Calculated properties

SevenNet-l3i5+D3(BJ) (machine-learned potential) gives tetradymite-type Sb<sub>2</sub>SeTe<sub>2</sub> (remark: without LO-TO splitting) a top zone-centre optical mode of 186 cm^-1. Experiment gives it a highest zone-centre phonon of 168 cm⁻¹ (rhombohedral tetradymite-type, 300 K, polarised micro-Raman).

LDA (VWN) gives NiCo<sub>2</sub>Ag [P4/mmm, No. 123] a density of electronic states g(E) within roughly 0.2 eV on either side of the Fermi level of 1.518 states/eV per atom, an average v<sub>F</sub> of 2.361 10⁵ m/s, a spin polarisation in the vicinity of the Fermi level of -79.57 % and a largest local magnetic moment (spin contribution) of 1.750 μ_B.

EAM (force field) gives FeAu<sub>2</sub>Ni [P4/mmm, No. 123] (remark: not the ground state; without LO-TO splitting) a top zone-centre optical mode of 204 cm^-1.

PBEsol gives Ga<sub>3</sub>AlB<sub>2</sub>N<sub>6</sub> [Cm, No. 8] (at 12 GPa) a directional harmonic mean hole mass ⟨1/m<sub>h</sub>*⟩⁻¹ of 0.718 mₑ.

r2SCAN predicts that NaCsGeBr<sub>6</sub> [F-43m, No. 216] (remark: doubtful: it includes the strain energy of another functional's geometry) has a ΔH<sub>f</sub> of -1.2 eV atom⁻¹.

PBE gives Mg2Hg4S5Se [P3m1] an average volume per atom of 26 A^3/atom.

LDA predicts that FeNiGe [P6<sub>3</sub>/mmc, No. 194] has a magnetization M of 0.5 μ_B/atom.

PBE gives Sn3C2Ge [I-4m2] (remark: doubtful) a density of electronic states g(E) within roughly 0.2 eV on either side of the Fermi level of 0.127 states/eV per atom.